First-principles data

Ga2 Li1 Ta1 (211) surface [P4/mmm, #123]
functional: PBEsol
surface energy: 1.63 J/m²

half-Heusler HfPtSn
functional: r2SCAN
density: 12.84 g/cm³
energy above competing phases: -227 meV/atom
cohesive energy: 6.19 eV/atom

NiHf11O24 [P-1]
functional: r2SCAN
bulk modulus: 218 GPa

MgAl2S4 [R-3m]
functional: r2SCAN+rVV10
volume: 20.5 Å³ per atom
measured: MgAl2S4 (Pnma): volume 19.10 Å³/atom (diffraction)